With PBE+D3(BJ), we obtain for 2H-WSe2 in P63/mmc (-0.5% biaxial strain in the (0001) plane) a theoretical lowest direct band-gap energy E_dir of 1.626 eV. In experiments on WSe2 (P63/mmc), the smallest direct gap is 1.69 eV (as the energy of the A exciton, extrapolated to 0 K, by reflectance contrast spectroscopy, on a flake 20 nm thick).
Calculations on ordered AlP0.5Sb0.5 in P3m1, #156 with DFT (PBEsol) yield a volume of 24.6 Å³ per atom.
With DFT (PBEsol), we obtain for ordered Cs0.5Rb0.5Cl0.5I0.5 in P4mm, #99 a softest optical mode frequency at q = 0 (negative if unstable) of 24.46 cm-1, a mean high-frequency relative permittivity of 2.602, a polarization-averaged long-wavelength refractive index of 1.613 and an extraordinary minus ordinary refractive index of -0.010.
Calculations on ordered AlP0.2As0.8 in R3m, #160 with MACE-MPA-0 (machine-learned potential) yield a volume of 22.8 Å³ per atom.
With DFT (PBEsol), we obtain for lead(II) zirconate (PbZrO3) in Pnma, #62 a theoretical lowest direct band-gap energy E_dir of 2.550 eV.
Calculations on YAg2B2C in I4/mmm with PW91 yield a volume of 14.0 Å³ per atom.
With DFT-LDA, we obtain for L12 lanthanum tristannide an enthalpy of formation of -0.65 eV atom⁻¹. Measurements on it find a formation enthalpy of -60.25 kcal/mol (AuCu3 type, 298 K, DTA).
With r2SCAN+rVV10, we obtain for cobaltous bromide (CoBr2) in P-3m1, #164 a softest optical mode frequency at q = 0 (negative if unstable) of 102.3 cm-1.
With PBE+D3, we obtain for NiAs-type magnesium telluride (at 3 GPa) an enthalpy difference with respect to wurtzite of -128.1 meV per atom.
With r2SCAN+rVV10, we obtain for AlAsGa5P5 in Cm, #8 (at 1 GPa) a theoretical energy band gap of 0.79 eV.
Calculations on CoCu in R-3m with DFT (PBE) yield a magnetization M of 0.79 Bohr magnetons per atom.
Calculations on AlBN2 in Amm2, #38 (at 1 GPa) with rev-vdW-DF2 yield a volume of 10.4 Å³ per atom.